DFT results

According to PBEsol, the (110) face of AuHf$_{2}$ (I4/mmm) (d$_{slab}$ = 4.5 Å) has a work function of 4.02 eV.
At the PBEsol level, the (0001) face of Co$_{2}$Ni (P$\bar{3}$m1) (d$_{slab}$ = 12.0 Å) shows a work function of 5.29 eV.
According to r2SCAN, Cu$_\text{Cd}$ in Al$_{2}$CdO$_{4}$ (I4$_{1}$/amd) (1 out of 4) (remark: doubtful: it includes the strain energy of another functional's geometry) has a substitution energy of 1.37 eV.
According to PBE, Ge2BiSbTe4Se (Cm) (remark: doubtful: the cell and its end members may not have kept one structure) has an energy of mixing ΔE$_{mix}$ (reference states: Ge$_{2}$BiSbTe$_{5}$ and Ge$_{2}$BiSbSe$_{5}$, both in space group Cm) of -0.481 meV per atom.
According to PBEsol, NaZnAs (P4/nmm) has an E$_{form}$ of -0.40 eV atom⁻¹.
According to r2SCAN, In2GaN3 (P3m1) has a unit cell dimension a of 3.420 Å and a c of 8.429 Å.
At the r2SCAN level, CdMg$_{3}$Te$_{6}$Zn$_{2}$ (P31m) shows an E$_{form}$ of -0.80 eV atom⁻¹.
According to PBE+D3, a sheet of GaInS$_{2}$ (R3m) (4-layer slab) (remark: doubtful) has a VBM depth below vacuum of 5.16 eV.
At the HSE06 level, the (001) face of NbSe$_{4}$V (P2$_{1}$/c) (d$_{slab}$ = 11.5 Å) shows a largest local spin magnetic moment μ$_{spin}$ of 1.849 Bohr magnetons.
According to r2SCAN, V$_\text{Si}^{0}$ (next to 1 Co, 1 Ir, 2 Ni and 6 Si) in CoIrNiSi$_{6}$ (Imm2) (cell size N$_{atoms}$ = 36) has a DOS near E$_{F}$ (about ±0.4 eV) of 0.289 states/eV per atom.
According to PBEsol, Cd$_\text{Mg}$ (next to 8 Mg) in CaMg$_{3}$ (Fm$\bar{3}$m) (1 out of 24) has a DOS near E$_{F}$ (about ±0.4 eV) of 0.517 states/eV per atom.
As measured, CuTe (Pmmn) has a volume of 21.37 Å³/atom (diffraction). According to PBE+D3(BJ), vulcanite (CuTe) (Pmmn) has a volume of 21.2 A^3/atom.